CrGeTe3 (R-3): theory against experiment

Net moment: experiment: 0.6 μB/atom (roughly, at 2 K, by SQUID magnetometry, on a single crystal) | calculated: DFT-LDA 0.599 μB/atom; r2SCANh 0.6 μB/atom; r2SCAN+D3(BJ) 0.6 μB/atom; N12-SX 0.6 μB/atom; r2SCAN+rVV10 0.6 μB/atom; WC 0.6 μB/atom; rev-vdW-DF2 0.6 μB/atom; rVV10 0.6 μB/atom; DFT (r2SCAN) 0.6 μB/atom; PBE+D3(BJ) 0.599 μB/atom; DFT (PBE) 0.6 μB/atom; TASK 0.6 μB/atom; hybrid DFT (HSE06) 0.6 μB/atom; DFT (PBEsol) 0.598 μB/atom
Curie temperature: experiment: 66 K (by heat capacity, on a single crystal); 61 K; 30 K (bilayer) | calculated: r2SCAN+rVV10 127 K; r2SCAN+rVV10 fit to orders, Monte Carlo 127 K
Band gap: experiment: 0.6 eV (indirect, approximate) | calculated: hybrid DFT (HSE06) 0.83 eV; r2SCAN+D3(BJ) 0.54 eV; rVV10 0.22 eV; DFT (PBEsol) 0.00 eV; r2SCAN+rVV10 0.59 eV; DFT-LDA 0.00 eV; optB88-vdW 0.41 eV; DFT (r2SCAN) 0.47 eV; PBE+D3(BJ) 0.00 eV; DFT (PBE) 0.40 eV; r2SCANh 0.79 eV; rev-vdW-DF2 0.17 eV; TASK 0.36 eV; PBEsol+DMFT 0.57 eV
Longitudinal speed of sound: experiment: 3.206 km/s (polycrystal); 2.722 km/s (polycrystal) | calculated: r2SCAN+rVV10 3.06 km/s
Transverse speed of sound: experiment: 1.521 km/s (polycrystal); 1.783 km/s (polycrystal) | calculated: r2SCAN+rVV10 1.78 km/s
Density: experiment: 6.091 g/cm³ (trigonal, 293 K, calculated from X-ray cell) | calculated: DFT (PBE) 5.37 g/cm³; PBE+D3(BJ) 6.36 g/cm³; rev-vdW-DF2 6.053 g/cm³; DFT (r2SCAN) 5.65 g/cm³; r2SCAN+D3(BJ) 5.993 g/cm³; r2SCAN+rVV10 5.95 g/cm³
Spin-wave stiffness: experiment: 38 meV Å² (spin stiffness, give or take 7, a mean over directions, at low temperatures, from magnetisation by Bloch's law, on single crystals) | calculated: r2SCAN+rVV10 fit to orders 102 meV Å²; r2SCAN+rVV10 102 meV Å²
Lattice constant c: experiment: 20.57 Å (layered rhombohedral, single crystal, hexagonal setting, X-ray diffraction); 20.444 Å (270 K, diffraction); 20.532 Å (polycrystal, X-ray diffraction); 20.562 Å (trigonal, 293 K) | calculated: r2SCAN+D3(BJ) 20.67 Å; PBE+D3(BJ) 19.73 Å; rev-vdW-DF2 20.32 Å; r2SCAN+rVV10 20.77 Å
Lattice constant a: experiment: 6.83 Å (trigonal); 6.826 Å (layered rhombohedral, hexagonal setting, powder XRD); 6.827 Å (trigonal, 293 K) | calculated: r2SCAN+rVV10 6.874 Å; PBE+D3(BJ) 6.82 Å; r2SCAN+D3(BJ) 6.863 Å; rev-vdW-DF2 6.889 Å
Volume: experiment: 27.36 Å³/atom (270 K, diffraction) | calculated: DFT (PBE) 31.39 Å³/atom; r2SCAN+D3(BJ) 28.11 Å³/atom; PBE+D3(BJ) 26.49 Å³/atom; PET-OMat-S+D3(BJ) (machine-learned potential) 26.43 Å³/atom; rev-vdW-DF2 27.84 Å³/atom; DFT (r2SCAN) 29.85 Å³/atom; MACE-MPA-0+D3(BJ) (machine-learned potential) 26.68 Å³/atom; r2SCAN+rVV10 28.34 Å³/atom; DFT-LDA 26.59 Å³/atom; SevenNet-l3i5+D3(BJ) (machine-learned potential) 26.99 Å³/atom; rVV10 28.98 Å³/atom